Ir2MnF12 in No. 122; r²SCAN; largest local spin magnetic moment μ_spin 4.570 μ_B
LaLuO3 in No. 156, +3% isotropic strain within the (0001) plane; optB88-vdW; calculated minimum direct band gap 3.717 eV; vs experiment: LaLuO3 (Pnma): optical gap = 5.6 eV (at an unstated temperature, on a single crystal)
In3Ga2Sb5 in No. 8, uniaxially strained by +1.2% along [100]; PBEsol; volume 32.3 Å³/atom
Rb2NiF6 in No. 225, +1% isotropic strain within the (001) plane; PBEsol; volume 16.6 Å³/atom; vs experiment: unstrained Rb2NiF6 (Fm-3m): volume = 16.83 Å³/atom (diffraction)